Simulation summary

According to DFT (r2SCAN), LaY2Pd [Pnma] has a largest atomic moment of 0.09 μB, a magnetisation of 0.09 T and a size of the spin polarisation at Fermi level of 28 %.
According to r²SCAN+rVV10, Mn3Pd7 [C2/m] has a calculated band gap of 0.00 eV.
According to DFT (r2SCAN), Hf2ZrSnN [Cmcm] has a formation energy of -1.05 eV/atom.
At the hybrid DFT (HSE06) level, NbSbO4 [Pbcn] shows a calculated least direct gap of 2.94 eV and a calculated band gap with spin-orbit coupling of 2.75 eV. Measurements on NbSbO4 (Pna21) find a band gap of 3.1 eV (powder, diffuse reflectance). Measurements on NbSbO4 (Pna21) find a band gap of 3.1 eV (powder).
According to Boltzmann equation in r²SCAN, gadolinium titanium tantalate [P312] has a share of the lattice thermal conductivity that is tunnelling between modes at 300 K by the Boltzmann equation in r2SCAN of 12.00 % and a mean width of the phonons, as a share of their frequency, at 300 K by the Boltzmann equation in r2SCAN of 4.58 %.
At the r²SCAN, from the optical spectrum level, NiCr2Te4 [Fd-3m] shows a plasma energy of the free electrons of 2.75 eV.
At the r²SCAN with the gap of G₀W₀@r²SCAN, with independent particles level, Na2Er2B2TeO10 [P21/c] (gap: G0W0, wavelength: 193, period: 100, width: 30, height: 150) shows a film's refractive index n at 193 nm of 1.95 and a film's extinction coefficient k at 193 nm of 0.00.
According to DFT (r2SCAN), HfFe2Si2 [Pbcm] has a bulk modulus of 171 GPa.
At the DFT (r2SCAN) level, the (112) surface of Y2TeO6 [P212121] shows a surface energy of 1.22 J/m2.
According to DFT-PBEsol, PbPd2O4 [I41/a] has a bulk modulus of 124 GPa.
According to r²SCAN+U, CoMnV4O12 [C2/m] has a volume of 11.2 Å³/atom.
At the r²SCAN+rVV10 level, cubic tin(IV) oxide [Pa-3] shows a density of 7.60 g/cm³, an energy above competing phases of 83 meV/atom and a cohesive energy of 4.92 eV/atom. Experiment gives SnO2 (P42/mnm) a cohesive energy of 4.76 eV per atom (heats of formation). Experiment gives SnO2 (tetragonal, P42/mnm) a density of 7 g/cm³.
According to HSE06, without spin-orbit coupling, theta-aluminum(III) oxide [C2/m] has a calculated band gap in the photodiode of 6.57 eV.
At the Boltzmann equation in r²SCAN level, monoclinic wolframite scandium orthoniobate shows a share of the lattice thermal conductivity that is tunnelling between modes at 300 K by the Boltzmann equation in r2SCAN of 6.00 %, a ratio of the best direction's lattice thermal conductivity to the worst's at 300 K by the Boltzmann equation in r2SCAN of 1.84, a lattice thermal conductivity in its worst direction at 300 K by the Boltzmann equation in r2SCAN of 5.70 W/(m K), a mean width of the phonons, as a share of their frequency, at 300 K by the Boltzmann equation in r2SCAN of 1.90 %, a mean lattice thermal conductivity at 300 K by the Boltzmann equation in r2SCAN of 8.33 W/(m K) and a mean lattice thermal conductivity in r2SCAN at 300 K in grains of 20 nm of 4.23 W/(m K).
According to DFT-PBEsol, YNi2B2C [I4/mmm] has a volume of 10.6 Å³/atom.
According to hybrid DFT (HSE06), MgGaON [Pca21] has a formation energy of -1.56 eV/atom.